DFT results

rock-salt PbTe (Fm-3m) by r²SCAN => average volume per atom 34.9 A^3/atom; vs lab value: volume 29.18 Å³/atom (diffraction)
Al3CuPtNi (Pmm2, orthorhombic), external pressure of 2.5 GPa by AM05 => average volume per atom 15.6 A^3/atom
Al3Co (P63/mmc, hexagonal), +1.5% [0001] uniaxial strain by PET-OMat-S (machine-learned potential) => average volume per atom 14.3 A^3/atom
CuBSSe (Cc, monoclinic) by PBEsol => average volume per atom 15.1 A^3/atom
CuNi6Fe (P4/mmm, tetragonal) by PET-OMat-S (machine-learned potential) => average volume per atom 11.0 A^3/atom
AlCuPd2 (Fm-3m, cubic) by BEEF-vdW => average volume per atom 14.3 A^3/atom
NiPd2 (I4/mmm, tetragonal), opposite spins on successive (110) layers by PBEsol => average volume per atom 13.3 A^3/atom
GaNi3 (I4/mmm, tetragonal) by HISS => average volume per atom 10.9 A^3/atom
RhPt2CoFe6 (P4mm, tetragonal) by SevenNet-0 (machine-learned potential) => average volume per atom 12.7 A^3/atom
AgPd2Sb (P4/mmm, tetragonal) by LDA => average volume per atom 16.5 A^3/atom
FeLaBaO4 (I4mm, tetragonal) by PET-OMat-S (machine-learned potential) => average volume per atom 15.2 A^3/atom
In3GaSe4 (R3m), +2% biaxial strain in the (0001) plane by HSE06+D3 => average volume per atom 29.6 A^3/atom
3R-tantalum carbosulfide (R-3m, rhombohedral), (0001) plane strained biaxially by +3% by HSE06+D3(BJ) => average volume per atom 15.6 A^3/atom
Sm2CN2O2 (P-3m1, trigonal) by HSE06 => average volume per atom 14.9 A^3/atom
Ba3Au4In2 (C2/m) by PBEsol => average volume per atom 28.2 A^3/atom
LaY2Co4Ga2 (C2/m), +0.75% uniaxial strain along [001] by PET-OMat-S (machine-learned potential) => average volume per atom 18.3 A^3/atom
Ga2AlPAs2 (P3m1), at 3 GPa by r²SCAN => average volume per atom 21.2 A^3/atom
C3H9ClSn (P21/m) by rVV10 => average volume per atom 11.4 A^3/atom
LaAuGa2Al4 (P4/mmm) by r²SCAN => average volume per atom 19.5 A^3/atom
Pb3Ca (Pm-3m, cubic) by PBEsol => average volume per atom 28.8 A^3/atom; vs lab value: volume 29.25 Å³/atom (diffraction)
MoTaSi2C4 (P3m1, trigonal) by r²SCAN => average volume per atom 11.8 A^3/atom
Ni3CuBa2P8 (P-4m2, tetragonal), -3.6% [110] uniaxial strain by GAM => average volume per atom 17.5 A^3/atom
AlAgY (P-62m, hexagonal) by N12 => average volume per atom 20.8 A^3/atom
MoH3F3 (R3m, rhombohedral), external pressure of 12 GPa by r²SCAN+rVV10 => average volume per atom 7.5 A^3/atom
ScIn2Al2N5 (R3m), R3m order with 30% unlike pairs by PET-OMat-S (machine-learned potential) => average volume per atom 13.6 A^3/atom
CuGeSiP3 (Cm, monoclinic), (100) plane strained biaxially by -2.25% by r²SCAN => average volume per atom 17.9 A^3/atom
C2H6Hg (P21/c, monoclinic) by HSE06+D3 => average volume per atom 11.2 A^3/atom
HgSe (mercury(II) selenide) (P63/mmc, hexagonal) by PBEsol => average volume per atom 28.1 A^3/atom; vs lab value: HgSe (F-43m): volume 28.07 Å³/atom (diffraction)
AlMnNb (P63/mmc, hexagonal), opposite spins on successive (11-20) layers by HSE06 => average volume per atom 16.3 A^3/atom
Pd5Ti3 (P4/mmm, tetragonal), external pressure of 20 GPa by PET-OMat-S (machine-learned potential) => average volume per atom 14.2 A^3/atom
Zn3Si2GeP6 (C2, monoclinic) by PBEsol => average volume per atom 19.0 A^3/atom
Al3Cu3Ru (R3m, rhombohedral) by PBEsol => average volume per atom 13.3 A^3/atom